Simulation summary

cubic HoTl [Pm3̄m] by PBEsol, Reuss's bound at 300 K => bulk modulus in the Reuss approximation at room temperature calculated with the PBEsol functional 60 GPa
tetragonal Tm₂AlGe₂ [P4/mbm] by PBEsol, Reuss's bound at 300 K => bulk modulus in the Reuss approximation at room temperature calculated with the PBEsol functional 82.5 GPa
hexagonal CaAgP [P6̄2m] by PBEsol, Reuss's bound at 300 K => bulk modulus in the Reuss approximation at room temperature calculated with the PBEsol functional 73 GPa
cubic TmMgZn₂ [Fm3̄m] by PBEsol, Reuss's bound at 300 K => bulk modulus in the Reuss approximation at room temperature calculated with the PBEsol functional 65.4 GPa
cubic BaSi₂ [P4₃32] by PBEsol, Reuss's bound at 300 K => bulk modulus in the Reuss approximation at room temperature calculated with the PBEsol functional 55.3 GPa [lab value: BaSi2 (Pnma): bulk modulus 27.9 GPa]
orthorhombic Sr₂Au₃Ge₅ [Ibam] by PBEsol, Reuss's bound at 300 K => bulk modulus in the Reuss approximation at room temperature calculated with the PBEsol functional 70.9 GPa
tetragonal SmCo₂B₂ [I4/mmm] by PBEsol, Reuss's bound at 300 K => bulk modulus in the Reuss approximation at room temperature calculated with the PBEsol functional 145 GPa
Pd2Ga3 [P-3m1] by PBEsol, Reuss's bound at 300 K => bulk modulus in the Reuss approximation at room temperature calculated with the PBEsol functional 114.2 GPa
half-Heusler DyPdBi by PBEsol, Reuss's bound at 300 K => bulk modulus in the Reuss approximation at room temperature calculated with the PBEsol functional 86.6 GPa
cubic Sr₄LaRh₆P₆ [Im3̄m] by PBEsol, Reuss's bound at 300 K => bulk modulus in the Reuss approximation at room temperature calculated with the PBEsol functional 112 GPa
Ti2TcAl [Fm-3m] by PBEsol, Reuss's bound at 300 K => bulk modulus in the Reuss approximation at room temperature calculated with the PBEsol functional 165 GPa
hexagonal DyTaN₂ [P6₃/mmc] by PBEsol, Reuss's bound at 300 K => bulk modulus in the Reuss approximation at room temperature calculated with the PBEsol functional 261 GPa
orthorhombic Mo₄Ni₃Al₅B₄ [Pmmm] by PBEsol, Reuss's bound at 300 K => bulk modulus in the Reuss approximation at room temperature calculated with the PBEsol functional 201.8 GPa
MoNiB2 [Pnma] by PBEsol, Reuss's bound at 300 K => bulk modulus in the Reuss approximation at room temperature calculated with the PBEsol functional 297.6 GPa
hexagonal LuCuSi [P6₃mc] by PBEsol, Reuss's bound at 300 K => bulk modulus in the Reuss approximation at room temperature calculated with the PBEsol functional 97.7 GPa
tetragonal MgHfN₂ [I4₁/amd] by PBEsol, Reuss's bound at 300 K => bulk modulus in the Reuss approximation at room temperature calculated with the PBEsol functional 189 GPa
orthorhombic TbTl₉ [Cmmm] by PBEsol, Reuss's bound at 300 K => bulk modulus in the Reuss approximation at room temperature calculated with the PBEsol functional 35 GPa
rhombohedral Li₄MgP₂ [R3m] by PBEsol, Reuss's bound at 300 K => bulk modulus in the Reuss approximation at room temperature calculated with the PBEsol functional 44.4 GPa
orthorhombic YIn₂ [Imma] by PBEsol, Reuss's bound at 300 K => bulk modulus in the Reuss approximation at room temperature calculated with the PBEsol functional 59.4 GPa
Ho2BeO3(CO3) [R32] by PBEsol, Reuss's bound at 300 K => bulk modulus in the Reuss approximation at room temperature calculated with the PBEsol functional 107 GPa
BaRu4Sb12 [Im-3] by PBEsol, Reuss's bound at 300 K => bulk modulus in the Reuss approximation at room temperature calculated with the PBEsol functional 98.6 GPa
hexagonal YCuAl [P6̄2m] by PBEsol, Reuss's bound at 300 K => bulk modulus in the Reuss approximation at room temperature calculated with the PBEsol functional 86.3 GPa
TbH2 [Fm-3m] by PBEsol, Reuss's bound at 300 K => bulk modulus in the Reuss approximation at room temperature calculated with the PBEsol functional 81 GPa
trigonal ScZr₂C₃ [P3̄m1] by PBEsol, Reuss's bound at 300 K => bulk modulus in the Reuss approximation at room temperature calculated with the PBEsol functional 200.1 GPa